DFT results

Calculations on BiAlO3 (space group R3m) with r2SCAN meta-GGA yield a ΔHf of -2.26 eV atom⁻¹.
With r2SCAN+U, we obtain for NiAlCrO4 (space group P2/c) a shear modulus G of 103 GPa and a modulus of elasticity of 267 GPa.
With r2SCAN+rVV10, we obtain for AuLuTe2 (space group #113) a net magnetization of 0.00 μB/atom.
With r2SCAN meta-GGA, we obtain for Rh2Be (space group I4/mmm) a net magnetization of 0.00 μB/atom.
With r2SCAN+U, we obtain for CoMgO2 (space group #11) a net magnetization of 0.00 μB/atom.
With r2SCAN meta-GGA, we obtain for Pb2Pd (space group #140) a density ρ of 12.20 g/cc, a decomposition energy (negative if stable) of -3 meV atom⁻¹, a cohesive energy (E_coh) of 3.46 eV atom⁻¹ and an electronic density of states at the Fermi level N(EF) of 0.50 per eV per atom.
Calculations on Pd4CoP (space group #63) with r2SCAN meta-GGA yield a volume per atom of 14.2 A^3/atom.
With r2SCAN meta-GGA, we obtain for NaMnAs (space group P4/nmm) a net magnetization of 0.00 μB/atom.
In the lab, AuRbTe (P63/mmc) shows a volume of 32.81 Å³/atom (diffraction). Calculations on AuRbTe (space group #194) with HSEsol yield a volume per atom of 32.7 A^3/atom.
With r2SCAN meta-GGA, we obtain for TbBa2SbO6 (space group #225) (remark: 4f moments left out) a net magnetization of 0.00 μB/atom.
Calculations on RaFeO3 (space group P-3m1) (element: Fe) with r2SCAN, calibrated yield a δIS(⁵⁷Fe) of 0.08 mm/s.
With r2SCAN meta-GGA, we obtain for Ga3PdGd6 (space group #71) a net magnetization of 4.76 μB/atom.
Calculations on Cr2TbSi2 (space group #139) with r2SCAN meta-GGA yield a ΔHf of -0.58 eV atom⁻¹.
In the lab, BiFeO3 (R3c) shows an ordered moment of 3.8 μB (for Fe, approximate). In the lab, BiFeO3 (rhombohedral R3c) shows a saturation magnetisation of 0.0149 T (film, 298 K, weak ferromagnetism, maximum field 30 kOe, substrate contribution subtracted, magnetic hysteresis loop). With r2SCAN+U, we obtain for bismuth ferrite (space group #199) a largest atom-resolved magnetic moment of 3.85 Bohr magnetons, a spontaneous magnetization of 0.00 T and an energy change from FM to the most stable non-FM ordering of -8 meV per magnetic atom.
Calculations on CsAg2F5 (space group I41md) with r2SCAN+rVV10 yield a net magnetization of 0.00 μB/atom.
Calculations on Zr2SF (space group P63/mmc) with DFT (PBE) yield a B0 of 99 GPa.
Experiment gives SnVNi2 (Fm-3m) a volume of 13.74 Å³/atom (diffraction). With r2SCAN meta-GGA, we obtain for SnVNi2 (space group #139) a volume per atom of 13.6 A^3/atom.
With PBE against the same mixture, we obtain for Al5Rb2Cs2F19 (space group #123) (compare: mixture) a formation energy from competing phases (GGA-PBE) of 41 meV atom⁻¹.
Calculations on Os2HoB2 (space group #70) with DFT (PBE) yield a ΔHf of -0.46 eV atom⁻¹.
Calculations on ReGaBeO6 (space group #18) with r2SCAN+rVV10 yield a density ρ of 5.22 g/cc, a decomposition energy (negative if stable) of 51 meV atom⁻¹ and a cohesive energy (E_coh) of 5.60 eV atom⁻¹.
Calculations on MgNa5SiP (space group #187) with LAK yield a net magnetization of 0.00 μB/atom.
Calculations on antiperovskite BiSr3N with r2SCAN+rVV10 yield a ΔHf of -1.11 eV atom⁻¹.
Calculations on In4Pt2La5 (space group #55) with r2SCAN meta-GGA yield a volume per atom of 27.9 A^3/atom.
In experiments on HgI (I4/mmm), the band gap is 2.37 eV (at 300 K, by optical absorption, on a single crystal). Calculations on moschelite (HgI) (space group I4/mmm) with HSE06 hybrid DFT yield a calculated band gap Eg of 1.93 eV.
With rev-vdW-DF2, we obtain for BiCdO2Cl (space group P4mm) an ionisation energy of a free-standing layer of 5.55 eV, a vacuum level difference across the freestanding monolayer of 5.20 eV, a calculated bulk-to-monolayer band-gap widening of -1.51 eV, an isolated-layer net areal moment density m/A of 0.6 μB per nm² and an energy of exfoliation of 104.2 meV/Å².
Calculations on MnF4 (space group I-42m) (element: Li) with r2SCAN+U yield an avg. E_bind of interstitial Li of 5.77 eV atom⁻¹, an average Li insertion potential vs. Li metal of 5.77 V, a volume expansion upon Li insertion of 0.7 %, a number of Li atoms inserted per formula unit of 0.5 and an energy above the convex hull of competing phases when fully loaded with lithium of 25 meV atom⁻¹.
Calculations on HfK2O3 (space group #63) with r2SCAN meta-GGA yield a density ρ of 4.76 g/cc, a decomposition energy (negative if stable) of 5 meV atom⁻¹ and a cohesive energy (E_coh) of 5.48 eV atom⁻¹.
Calculations on RuNiLa2O6 (space group #148) with r2SCAN meta-GGA yield a density ρ of 7.29 g/cc, a decomposition energy (negative if stable) of 9 meV atom⁻¹ and a cohesive energy (E_coh) of 6.09 eV atom⁻¹.
With DFT (PBE), we obtain for ScFeSi (space group Pnma) a ΔHf of -0.68 eV atom⁻¹.
Measurements on CuCl (F-43m) find an optical gap of 3.2 eV (Z3 exciton absorption). Calculations on SC16 copper(I) chloride with HSE06 hybrid DFT yield a calculated Eg (direct) of 2.23 eV.
With r2SCAN+U, we obtain for cesium tetrachloromanganate(II) (space group #139) a net magnetization of 0.00 μB/atom.
Calculations on manganite (manganese oxyhydroxide) with PBEsol+U+V yield a d-orbital contribution to the valence band maximum from PBEsol+U+V of 24 %, a mean U_LR of 6.88 eV and a mean extended Hubbard parameter V for metal–ligand pairs (linear response) of 0.93 eV.